Calculated properties

| formula | symmetry | system | theory | remark | result | experiment |
|---|---|---|---|---|---|---|
| In₆AlGaP₈ | Pm, No. 6 | - | MACE-MPA-0 (machine-learned potential) | - | E<sub>f</sub> -0.28 eV per atom | - |
| C15 ZrV2 | Fd-3m | Ru substituting for V, 1 in 16 | r²SCAN | doubtful | N(E) within ~0.4 eV of E<sub>F</sub> 1.484 states/eV per atom | - |
| Janus SnSSe | - | sheet, 3-layer-thick film | HSE06@PBE | - | calculated band gap 1.26 eV | SnSSe (alloy, P-3m1): band gap = 1.59 eV (nanostructure, diffuse reflectance) |
| Sn<sub>2</sub>CSi<sub>5</sub> | Cmm2, no. 35 | neutral missing Si atom (site 1 of 3), 32-atom cell, μ<sub>i</sub> = μ<sub>i</sub>(pure element) | GGA-PBEsol | - | E<sub>f</sub> 0.80 eV | - |
| PI<sub>3</sub> | R-3, no. 148 | neutral F interstitial, 32-atom supercell | HSE06@PBE | - | calculated largest eigenvalue gap in the neighborhood of the Fermi level 1.582 eV; calculated energy separation between the highest filled and lowest empty states 0.907 eV; total magnetic moment per cell 1 μ_B; largest local magnetic moment (spin contribution) 0.122 μ_B | - |
| Sc<sub>3</sub>InO<sub>6</sub> | R3, no. 146 | - | r²SCAN | - | G<sub>Hill</sub> 82.09 GPa; Hill-averaged Young's modulus 214.7 GPa; elastic constant C<sub>11</sub> 320.2 GPa; elastic constant C<sub>12</sub> 158.8 GPa; elastic constant C<sub>13</sub> 120.4 GPa; elastic constant C<sub>33</sub> 257.1 GPa | - |
| Cd<sub>6</sub>SSe<sub>2</sub>Te<sub>3</sub> | Cm, no. 8 | - | PET-OMAD-S (machine-learned potential) | - | volume per atom 30.5 A^3/atom | - |
| Mg<sub>2</sub>BaP<sub>2</sub> | P-3m1, no. 164 | Cu-for-Mg substitution, substituted fraction x = 1/12 | DFT-LDA | doubtful: it includes the strain energy of another functional's geometry | energy of substitution 2.30 eV | - |
| BeZnO2 | I-42d | (110) surface, 4.5 Å film | GGA-PBEsol | - | conduction band minimum below the vacuum level 3.52 eV | - |
| CuAg3I4 | P-43m | - | MACE-MPA-0 (machine-learned potential) | - | G<sub>Hill</sub> 7.18 GPa; Hill-averaged Young's modulus 19.90 GPa; ω<sub>max</sub>(Γ) of the simulation cell 115.8 1/cm; enthalpy of mixing ΔH<sub>mix</sub> from the F-43m end members CuI and AgI 4.071 meV per atom | - |
| (110)-oriented CsCl-type LaMg surface | - | 16.8 Å thin film | PBE+D3(BJ) | doubtful: it includes the strain energy of another functional's geometry | surface energy per unit area 1.02 J m-2 | - |
| Hf<sub>2</sub>CN | P4/mmm, no. 123 | - | DFT-LDA | - | volume per atom 11.6 A^3/atom | - |
| (10-10)-oriented Pb<sub>6</sub>S<sub>5</sub>Se surface | P-3m1, no. 164 | 7.3 Å thin film | HSE | - | calculated band gap 1.50 eV | - |
| (110)-oriented WGeSi surface | I4mm, no. 107 | 11.6 Å thin film | GGA-PBE | - | vacuum work function 4.35 eV | - |
| SrH2 | Fm-3m | (111) surface, 10.2 Å film | DFT-LDA | - | conduction band minimum below the vacuum level 3.00 eV | - |
| Bi2O2Se | I4/mmm | (101) surface, 7.5 Å film | LAK | doubtful: it includes the strain energy of another functional's geometry | surface energy per unit area 0.40 J m-2 | - |
| ZrMg<sub>4</sub>N<sub>4</sub> | P-43m, no. 215 | Li-for-Mg substitution (site 2 of 2), substituted fraction x = 1/16 | GGA-PBE | doubtful: the moment doesn't fit the electron count, so bands are partly filled on this k-mesh | total magnetic moment per cell 0.555 μ_B; largest local magnetic moment (spin contribution) 0.041 μ_B | - |
| ZnCu<sub>2</sub>O<sub>4</sub> | Fddd, no. 70 | Ag-for-Cu substitution, substituted fraction x = 1/8 | PET-MAD-S 1.6 (machine-learned potential) | - | energy of substitution 1.68 eV | - |
| (110)-oriented Ga<sub>2</sub>Sc<sub>3</sub>N<sub>5</sub> surface | I4/mmm, no. 139 | 8.8 Å thin film | DFT-LDA | - | conduction band minimum below the vacuum level 3.61 eV | - |
| (10-10)-oriented BaCP<sub>2</sub> surface | R-3m, no. 166 | 7.5 Å thin film | HSE06@PBE | - | ionization energy 4.74 eV | - |
| HfO<sub>2</sub> | P4<sub>2</sub>/nmc, no. 137 | - | SevenNet-0 (machine-learned potential) | - | volume per atom 11.3 A^3/atom | HfO2 (P21/c): volume = 11.53 Å³/atom (diffraction) |
| Ti2Ta2C3 | R3m | neutral C vacancy (site 2 of 3), 28-atom cell, from the pure elements | GGA-PBE | doubtful: it includes the strain energy of another functional's geometry | E<sub>f</sub> 1.59 eV | - |
| L10 NiFe | - | - | GGA-PBEsol | - | net magnetic moment μ 1.58 μ_B/atom | NiFe (alloy, Fm-3m): saturation moment per atom = 1.64 μB (magnetic induction) |
| CrOCl | - | sheet | DFT-LDA | - | lattice parameter along the a axis 3.122 Å; unit cell dimension b 3.789 Å; distance between the outermost atomic planes 5.005 Å | - |
| SnSb2S2Te2 | R3m | sheet, 1 layer | r²SCAN | - | calculated band gap 0.52 eV | - |
| Ge2SSe | P21/m | sheet, 2 layers | GGA-PBE | - | calculated minimum direct energy gap 1.345 eV | bulk Ge2SSe (alloy, Pnma): smallest direct gap = 1.38 eV (polarised absorption and photoreflectance) |
| ZrSiC<sub>2</sub> | P6<sub>3</sub>mc, no. 186 | - | PBE0@PBE | - | calculated band gap 2.22 eV | - |
| TiSi<sub>2</sub>O<sub>6</sub> | C2, no. 5 | - | HSE03 | - | calculated largest eigenvalue gap in the neighborhood of the Fermi level 5.546 eV; calculated energy separation between the highest filled and lowest empty states 5.546 eV | - |
| In4GaAs5 | Imm2 | (100) surface, 8.6 Å film | RPBE | - | calculated minimum direct energy gap 0.899 eV | In0.8Ga0.2As (alloy, zinc blende, F-43m): band gap = 0.56 eV (film, 77 K, photoluminescence) |
| (0001)-oriented SnCu<sub>3</sub> surface | P6<sub>3</sub>/mmc, no. 194 | 4.2 Å thin film | DFT-LDA | - | N(E) within ~0.2 eV of E<sub>F</sub> 0.470 states/eV per atom | - |
| Hf<sub>4</sub>CN<sub>3</sub> | R-3m, no. 166 | neutral missing N atom (site 1 of 2), 32-atom cell, μ<sub>i</sub> = μ<sub>i</sub>(pure element) | r²SCAN | - | E<sub>f</sub> 3.69 eV | - |
| (11-20)-oriented ZnMgTe<sub>2</sub> surface | P3m1, no. 156 | 4.4 Å thin film | WC | doubtful: it includes the strain energy of another functional's geometry | surface energy per unit area 0.32 J m-2 | - |